Simulation summary

formula  symmetry  system  expt.  method  remark  result
Cd2Bi2Se5  P-3m1  -  -  PET-OMat-S (machine-learned potential)  doubtful: it includes the strain energy of another functional's geometry  enthalpy of formation -0.4 eV/atom
Zr2HfSiO8  Cmm2  -  -  PBE  without LO-TO splitting  highest-frequency Γ mode without LO–TO splitting 790 cm^-1
Pt3TeSe5  P3m1  -  -  PBE+D3(BJ)  doubtful: the average over energy may be far from the value at the Fermi level itself, and can even change the other way  D(E) averaged from about 0.2 eV below to about 0.2 eV above EF 0.290 states/eV per atom
Th3Ge2  P4/mbm  -  -  r2SCAN  without LO-TO splitting  highest-frequency Γ mode without LO–TO splitting 171 cm^-1
Ga3B3N5As  P3m1  -0.75% biaxial strain in the (0001) plane  -  r2SCAN+rVV10  -  D(E) averaged from about 0.4 eV below to about 0.4 eV above EF 0.111 states/eV per atom; E_strained − E_unstrained 1.927 meV atom⁻¹; average in-plane stress (tensile positive) -3.610 GPa
MgCuPBr  Pmm2  on the lattice of MgCuPI  -  r2SCAN  -  D(E) averaged from about 0.2 eV below to about 0.2 eV above EF 0.329 states/eV per atom; average Fermi velocity 4.178 10⁵ m/s
Mn (elemental manganese)  I4/mmm  -  Mn (β, P4132): band gap = 0 eV (metallic, no gap)  LDA  doubtful  calculated band-gap energy 0.0 eV
wurtzite cadmium(II) telluride  -  -  -  SevenNet-l3i5+D3(BJ) (machine-learned potential)  -  lowest q = 0 optical phonon frequency ν_opt (minus sign if imaginary) 22.45 cm^-1
Pt2BC2  I4/mmm  -  -  PBE  -  D(E) averaged from about 0.2 eV below to about 0.2 eV above EF 0.413 states/eV per atom
BaLiTeF  P4/nmm  -  -  PBE  -  atomic volume 25 Å3/atom
hexagonal BaVSe3  -  -  -  PBE  -  D(E) averaged from about 0.2 eV below to about 0.2 eV above EF 0.735 states/eV per atom; spin polarisation near the Fermi level 70.45 %; maximum local spin moment 1.130 Bohr magnetons
BiI  Pm-3m  -  -  LDA  -  average Fermi velocity 7.739 10⁵ m/s
cubic strontium titanium trioxide  Pm-3m  at 4.5 GPa  SrTiO3 (Pm-3m) at ambient pressure: shear modulus = 116.8 GPa, Young's modulus = 285 GPa, C11 = 315.6 GPa (single crystal, 300 K); SrTiO3 (cubic, Pm-3m) at ambient pressure: C12 = 100.64 GPa (single crystal, 298 K), C44 = 121.5 GPa (single crystal, 298 K, adiabatic)  PBEsol  -  modulus of rigidity (Hill average) 125.5 GPa; Young's modulus E in the Hill approximation 312.8 GPa; C11 388.3 GPa; C12 114.5 GPa; C44 118.4 GPa
face-centered cubic elemental lithium  -  -  volume = 21.35 Å³/atom (diffraction)  PBEsol  -  atomic volume 20 Å3/atom
LaYCu2Sb4  P4mm  -  -  r2SCAN+rVV10  -  atomic volume 24 Å3/atom
HfSn3Se6S2  -  sheet  -  PBE  -  ionization potential (IP) 5.9 eV
GeSb2Te4  -  sheet  -  rev-vdW-DF2  -  ionization potential (IP) 5.1 eV
Mg3HgO4  Cmmm  -  -  MACE-MPA-0 (machine-learned potential)  -  atomic volume 11 Å3/atom
InAlO3  R3m  on the lattice of GaAlO3  -  SevenNet-0 (machine-learned potential)  -  C44 109.9 GPa; isotropic Poisson ratio (VRH) 0.387; polycrystalline P-wave velocity 7.970 km s⁻¹; transverse wave speed cT in a polycrystalline solid 3.423 km s⁻¹; ΘD (elastic) 536.9 K
Cu2CoSnS4 (copper cobalt tin sulphide)  Fmm2  +3% uniaxial strain along [010]  -  PBE0  -  calculated band-gap energy 1.7 eV
Cu2CoInF7  Imma  -  -  PBE+U  -  enthalpy of formation -2.0 eV/atom
Nb3ZrCN3  Pm  -  -  PBEsol  -  atomic volume 11 Å3/atom
Y2GeSiO7  C2/m  C2/m order with 100% unlike pairs  -  PBE  doubtful: it includes the strain energy of another functional's geometry  total-energy difference E − E(ordered Cm) 0.371 meV atom⁻¹
wurtzite AlN  P63mc  +1% biaxial strain in the (10-10) plane  -  PBE  -  me* 0.29 m0
HfTi2NiSi4  Pm  -  -  PET-OMat-S (machine-learned potential)  -  enthalpy of formation -0.5 eV/atom
Cd2SnGeO6  R3  -  -  MACE-MPA-0 (machine-learned potential)  without LO-TO splitting  highest-frequency Γ mode without LO–TO splitting 675 cm^-1
Mg5ZnO6  C2/m  -1% biaxial strain in the (001) plane  -  PET-MAD-S 1.6 (machine-learned potential)  -  atomic volume 9 Å3/atom
HfSSe  -  sheet, +0.8% biaxial strain in its plane  -  PBE  -  E_strained − E_unstrained 1.403 meV atom⁻¹; average in-plane stress (tensile positive) 0.700 N/m
Cs2Mn3ZrF12  R-3m  -  -  PBE+U  -  net magnetic moment μ 0.3 μ_B/atom
InGaSeTe  Cm  -  -  rev-vdW-DF2  doubtful: the gap is so narrow that the bands may be crossed or inverted  calculated min. direct gap 0.371 eV
TiSiO4 (titanium orthosilicate)  P2  +3.6% biaxial strain in the (001) plane, other dimensions held  -  r2SCANh  -  calculated band-gap energy 4.8 eV
W3MoS8  P-6m2  at 1.5 GPa  -  GFN1-xTB (tight binding)  -  me* 0.92 m0